First-principles data

## AlAgCaLi (F4̄3m), under an applied pressure of 2.5 GPa
GGA-PBE results
volume: 19.2 Å³ per atom

## Cs₃Bi (tricesium bismuthide) (Fm3̄m)
PET-OMat-S (machine-learned potential) results
volume: 54.0 Å³ per atom

## LiKTe₂ (P6₃/mmc), under an applied pressure of 6 GPa
r²SCAN results
computed band gap: 0.00 eV

## SnGeSTe (R3m), +3.38% shear, axes [11̄00] and [0001]
optB88-vdW results
hole mass (harmonic mean over directions): 0.119 m_e

## Sc2InGaO6 (R3), +1.5% uniaxial strain along [1-100]
GGA-PBEsol results
lowest optical phonon at the zone centre (negative if imaginary): 147.3 cm⁻¹
mean electronic relative permittivity: 4.787
long-wavelength refractive index (mean over directions): 2.188

## ZnTe (F-43m), -0.8% biaxial strain in the (001) plane
GW (G0W0@PBE) results
computed band gap: 2.29 eV
experiment: unstrained ZnTe (sphalerite, F-43m): band gap = 2.25 eV (at Γ)

## PtMnGe (P4₂/mmc)
rev-vdW-DF2 results
magnetic moment: 1.34 μB per atom
experiment: PtMnGe (P-62c): saturation moment per atom = 1.1 μB (powder, 1.8 K, SQUID magnetometry)

## AlCuPt (F4̄3m)
GGA-PBEsol results
remark: without LO-TO splitting
highest zone-center phonon: 269 cm⁻¹

## Pb₅S₄Se (Immm)
MACE-MPA-0 (machine-learned potential) results
formation energy: -0.55 eV per atom

## AgCrS₂ (silver chromium disulfide) (R3m), uniaxially strained by -2% along [0001]
r²SCAN results
largest spin moment on one atom: 3.047 μB
energy relative to the unstrained cell: 3.267 meV/atom
uniaxial stress, positive in tension: -2.814 GPa
experiment: unstrained AgCrS2 (R3m): ordered moment = 2.66 μB (for Cr, 1.5 K, neutron powder diffraction)

## Mn2Fe2PtNi5 (P4mm)
RPBE results
computed band gap: 0.00 eV

## CdAg (Pm-3m)
r²SCAN results
bulk modulus: 89 GPa